Computed values

Formula & Symmetry & System & Functional & Remark & Result & observed \\
\hline
VSO$_5$ & Pnma, no. 62 & - & PBE & - & theoretical density 2.898 g/cm³; nearest-neighbor distance averaged over all atoms 1.560 Å; length of lattice vector a 11.09 Å; length of lattice vector b 5.189 Å; c 6.489 Å; average V-site bond length (6 nearest neighbors) 1.938 Å & a = 7.376, b = 6.269, c = 7.082 Å (292 K, diffraction, on the paper's own axes); VSO5 (α, P4/n): density = 3.36 g/cm³ (powder, X-ray density) \\
Cd5MgS3Se3 & P3m1 & - & HSE06 & - & calculated E$_g$^dir 1.786 eV & - \\
VSn$_2$Se$_6$ & P$\bar{3}$m1, no. 164 & - & r2SCAN+rVV10 & - & near-Fermi-level density of states (DOS, window half-width ≈ 0.2 eV) 0.334 states/eV per atom; spin polarization ratio near the Fermi energy 69.29 %; largest atomic spin magnetic moment 1.658 Bohr magnetons & - \\
Cs$_6$MnGe$_2$O$_8$ & P$\bar{1}$, no. 2 & - & PBE+U & - & largest atomic spin magnetic moment 4.560 Bohr magnetons & - \\
CuInIr$_4$O$_8$ & F$\bar{4}$3m, no. 216 & uniaxially strained by +2.4% along [110] & PBE & - & calculated E$_g$ 0.0 eV & - \\
TaNbVN3 & P3m1 & +3.6% biaxial strain in the (0001) plane & PW91 & - & calculated E$_g$ 0.0 eV & - \\
Pb$_3$SnTi$_2$O$_9$ & Cmmm, no. 65 & - & PBEsol & doubtful & conduction-band effective mass 1.20 m_0 & - \\
TiSn2HfO8 & P-1 & - & MACE-MPA-0 (machine-learned potential) & - & lowest zone-center optical phonon frequency (negative if imaginary) 77.74 cm⁻¹ & - \\
NaBe4VO7 & P63mc & - & PBE+U & - & cell volume per atom 8 Å3/atom & - \\
AuFeOS & R3m, no. 160 & biaxially strained by +1.2% in the (0001) plane & rev-vdW-DF2 & - & cell volume per atom 15 Å3/atom & - \\
KLaCr$_2$O$_6$ & P4/mmm, no. 123 & at 2 GPa & LDA & - & near-Fermi-level density of states (DOS, window half-width ≈ 0.2 eV) 0.512 states/eV per atom; spin polarization ratio near the Fermi energy 98.94 %; largest atomic spin magnetic moment 2.005 Bohr magnetons & - \\
Ag2PdH4 & I4/mmm & - & PET-OMAD-S (machine-learned potential) & - & cell volume per atom 10 Å3/atom & - \\
Al2TeSe & R3m & - & LDA & doubtful & conduction-band effective mass 0.37 m_0 & - \\
AgSb & P6$_3$/mmc, no. 194 & - & PBEsol & - & E$_{form}$ 0.1 eV/atom & - \\
Ga$_3$PAsSb & Imm2, no. 44 & - & WC & - & E$_{form}$ -0.2 eV/atom & - \\
Ti$_4$C$_3$N & Pm$\bar{3}$m, no. 221 & - & PBE & - & E$_{form}$ -1.1 eV/atom & - \\
NaCl-type LaS & - & - & PET-MAD-S 1.6 (machine-learned potential) & without LO-TO splitting & highest-frequency Γ mode without LO–TO splitting 236 cm⁻¹ & - \\
ordered Hg$_{0.5}$Zn$_{0.5}$S & P3m1, no. 156 & - & PBEsol & - & polycrystalline shear modulus in the Voigt-Reuss-Hill approximation 22.08 GPa; modulus of elasticity (Hill average) 59.67 GPa; C11 91.69 GPa; C12 50.95 GPa; C13 49.21 GPa & - \\
ordered Ga$_{0.5}$Al$_{0.5}$N & P3m1, no. 156 & uniaxially strained by +1.5% along [1$\bar{1}$00] & HSE06@PBE & - & calculated E$_g$^dir 4.113 eV & - \\
Ni$_3$GeSi$_2$ & Pmm2, no. 25 & - & MACE-MPA-0 (machine-learned potential) & - & lowest zone-center optical phonon frequency (negative if imaginary) 68.53 cm⁻¹ & - \\
NiAl$_2$ & Immm, no. 71 & - & RPBE & - & near-Fermi-level density of states (DOS, window half-width ≈ 0.2 eV) 0.274 states/eV per atom; average band velocity magnitude at E$_F$ 7.753 10⁵ m/s & - \\
HfZr$_2$CN$_2$ & P$\bar{3}$m1, no. 164 & in the unit cell of HfNb$_2$CN$_2$ & PBEsol & - & nearest-neighbor distance averaged over all atoms 2.201 Å; average Zr-site bond length (6 nearest neighbors) 2.244 Å & - \\
Li$_3$AlGa$_2$S$_3$Se$_3$ & Cm, no. 8 & - & rVV10 & doubtful & hole eff. mass (directional harmonic avg.) 0.353 m_0 & - \\
LaAgOS & P3m1, no. 156 & uniaxially strained by +3.6% along [1$\bar{1}$00] & PET-OMAD-S (machine-learned potential) & - & strain energy 3.661 meV/atom; applied uniaxial stress (σ > 0 for tension) 1.081 GPa & - \\
rhombohedral Sb & R$\bar{3}$m, no. 166 & - & vdW-DF-C09 & doubtful & near-Fermi-level density of states (DOS, window half-width ≈ 0.2 eV) 0.064 states/eV per atom & - \\
Li$_2$Ni$_3$O$_3$F$_2$ & I4/mmm, no. 139 & - & r²SCAN & - & largest atomic spin magnetic moment 1.610 Bohr magnetons & - \\
Li2Ta2O3Te3 & R3 & - & MACE-MPA-0 (machine-learned potential) & - & cell volume per atom 20 Å3/atom & - \\
ordered AlTe$_{0.25}$Se$_{0.5}$S$_{0.25}$ & P3m1, no. 156 & - & PET-OMat-S+D3(BJ) (machine-learned potential) & - & cell volume per atom 25 Å3/atom & - \\
ordered Ga$_{0.5}$Al$_{0.5}$Sb & P3m1, no. 156 & biaxially strained by +2% in the (11$\bar{2}$0) plane & vdW-DF & without LO-TO splitting & highest-frequency Γ mode without LO–TO splitting 286 cm⁻¹ & - \\
FeNi$_2$Ge & P4/mmm, no. 123 & biaxially strained by -1% in the (001) plane & LDA (VWN) & not the ground state & magnetic moment per atom 0.6 Bohr magnetons per atom & - \\
Fe$_2$PtNi & Cmmm, no. 65 & - & EAM (force field) & - & cell volume per atom 12 Å3/atom & - \\
TaWC2 & R-3m & +2.4% uniaxial strain along [1-100], other dimensions held & PBE & - & average band velocity magnitude at E$_F$ 6.952 10⁵ m/s; strain energy 11.04 meV/atom; applied uniaxial stress (σ > 0 for tension) 13.15 GPa & - \\